crystal  space group  system  measured  theory  remark  result
GaBiAg2S4  I-42m  on the lattice of Ag2InGaS4  -  HSE06  -  calculated minimum vertical band gap 2.136 eV
SrNiPdSi  R3m  -  -  SevenNet-l3i5 (machine-learned potential)  -  B0 73 GPa
Sr4ZnCdSi4O2S12  P-4  -  -  MACE-MPA-0 (machine-learned potential)  -  B0 41 GPa
SrY2Se4  P2/m  -  SrY2Se4 (CaFe2O4 type, Pnma): density 5 g/cm³ (X-ray density)  HSE06  -  mass density 4.551 g/cm^3; average nearest-neighbor distance 2.878 Å; cell parameter a 7.044 Å; length of lattice vector b 4.175 Å; cell parameter along the c axis 7.558 Å; conventional-cell β 107.4 degrees
SrMnSeO6  P312  on the lattice of SrMnSO6  -  TM  -  largest on-site spin moment 2.624 μ_B
ordered InP0.375Sb0.625  Cm  Cm order with 42% unlike pairs  -  r2SCAN  -  total energy minus that of the Cm configuration in which 54% of pairs are unlike 4.884 meV atom⁻¹
C14 TaCo2  P63/mmc  +0.5% biaxial strain in the (0001) plane  -  mBEEF  -  average DOS within approximately ±0.4 eV of the Fermi level 1.290 states/eV per atom
VTaSi6C8  Pm  +1.5% uniaxial strain along [100]  -  r2SCAN  -  longest Ta–X distance (X = first-shell neighbor) 2.100 Å; mean strain normal to the load axis -0.254 %
Ga4Zr3  Immm  -  -  LAK  -  average DOS within approximately ±0.2 eV of the Fermi level 0.403 states/eV per atom
SnPdGd  P-62m  on the lattice of GdPdAl  -  PBEsol  -  average nearest-neighbor distance 2.783 Å; average Sn-site bond length (12 nearest neighbors) 3.033 Å
Fe6ReGe6  P6/mmm  -  -  SOGGA  -  magnetic moment 0.91 μB per atom
NiCoTi2Ge2  Pmc21  -  -  r²SCAN+rVV10  -  heat of formation -0.65 eV atom⁻¹
Nb2As2P  Cm  on the lattice of Mo2As2P  -  AM05  -  average DOS within approximately ±0.2 eV of the Fermi level 0.618 states/eV per atom
K3O4F  I4/mmm  -  -  WC  -  calculated band-gap energy 0.00 eV
ordered Hg0.5Zn0.5S  P63mc  -  -  r2SCAN  -  G_VRH 22.65 GPa; Hill-averaged Young's modulus 60.95 GPa; elastic constant C11 90.56 GPa; elastic constant C12 49.24 GPa; elastic constant C13 47.75 GPa
C10H8Br2Fe  P21  at 1 GPa  C10H8Br2Fe (P21) at ambient pressure: highest zone-centre phonon 3110 cm⁻¹ (powder, 295 K, FTIR in KBr pellet)  HSE06+D3(BJ)  without LO-TO splitting  ω_max(Γ) 3294 cm-1
YLu2TaO7  Cmcm  -  -  r2SCAN  -  cell volume per atom 12.8 Å³/atom
PtVS4  P2/m  -  -  rev-vdW-DF2  -  cell volume per atom 18.1 Å³/atom
InAlS2Se  Cmc21  +3% biaxial strain in the (010) plane, other dimensions held  -  rev-vdW-DF2  -  average electron effective mass 0.19 m0
CuZn2Y2  C2/m  on the lattice of La2Zn2Cu  -  PBEsol  -  average DOS within approximately ±0.2 eV of the Fermi level 0.821 states/eV per atom; G_VRH 20.27 GPa; Hill-averaged Young's modulus 52.78 GPa; Poisson's ratio (Voigt–Reuss–Hill average) 0.302; longitudinal wave velocity of the polycrystalline aggregate 3.580 km s⁻¹; polycrystalline transverse sound velocity 1.907 km s⁻¹
MnKRbF6  F-43m  spins parallel  -  PBEsol  -  magnetic moment 0.33 μB per atom
hexagonal GeSe  -  -  GeSe (Pnma): volume 22.57 Å³/atom (diffraction)  r²SCAN+rVV10  -  cell volume per atom 23.7 Å³/atom
Mg2Cd2HgTe5  Cm  -1% biaxial strain in the (001) plane  -  r2SCAN  -  longest Cd–X distance (X = first-shell neighbor) 2.841 Å; relative change in the (001) interplanar spacing 1.158 %
LaZrC2  R-3m  on the lattice of LaZrN2  -  r2SCAN  -  average nearest-neighbor distance 2.381 Å; average C-site bond length (3 nearest neighbors) 2.307 Å